Calculated properties

| Crystal | Space group | Theory | Remark | Result | expt. |
|---|---|---|---|---|---|
| ordered Sn<sub>0.7</sub>Ge<sub>0.3</sub> | C2 | r2SCAN | - | average volume per atom 31.3 Å3/atom | - |
| MgAlNbWN<sub>4</sub> | Pbcm | r2SCAN | - | B<sub>0</sub> 293 GPa | - |
| Zn<sub>2</sub>Sb<sub>2</sub>Te<sub>5</sub> | R-3m | HSEsol | - | formation energy -0.28 eV per atom | - |
| Ba<sub>11</sub>Fe<sub>6</sub>O<sub>8</sub>(AsO<sub>3</sub>)<sub>2</sub>(AsO<sub>4</sub>)<sub>6</sub> | R-3m | r2SCAN+U | - | site magnetic moment (max.) 3.64 μ_B; saturation magnetisation μ_0M_s 0.00 T; E(lowest non-FM order) − E(FM) -235 meV per magnetic atom | - |
| BeTe<sub>4</sub>SeO<sub>10</sub>F<sub>4</sub> | Pm | G0W0@r2SCAN (with r2SCAN's spin-orbit coupling added) | - | minimum vertical band gap from one-shot GW with spin-orbit coupling 5.95 eV; calculated difference between the direct and fundamental band gaps (G0W0+SOC) 0.06 eV | - |
| LaOsSi | P4/nmm | r2SCAN+rVV10 | - | total magnetic moment per atom 0.00 μB per atom | - |
| 1T-VSe2 | P-3m1 | r2SCAN+D4 | the magnetic order is undecided | site magnetic moment (max.) 1.24 μ_B; saturation magnetisation μ_0M_s 0.20 T; magnitude of the spin polarisation P at the Fermi energy 82 %; E(lowest non-FM order) − E(FM) 3 meV per magnetic atom | - |
| FeGa2Ru3O12 | Cmm2 | HSE06 | - | total magnetic moment per atom 0.00 μB per atom | - |
| Y<sub>2</sub>ZnGeO<sub>6</sub> | C2 | r2SCAN | - | total magnetic moment per atom 0.00 μB per atom | - |
| Mg2Al2O5 | P-1 | r2SCAN | - | average volume per atom 9.5 Å3/atom | - |
| Mg2Si | Fm-3m | r2SCAN | - | B<sub>0</sub> 58 GPa | bulk modulus = 55 GPa |
| Nb2VO5 | Cmcm | r2SCAN+U | - | site magnetic moment (max.) 1.78 μ_B; saturation magnetisation μ_0M_s 0.65 T; magnitude of the spin polarisation P at the Fermi energy 100 %; E(lowest non-FM order) − E(FM) 10 meV per magnetic atom | - |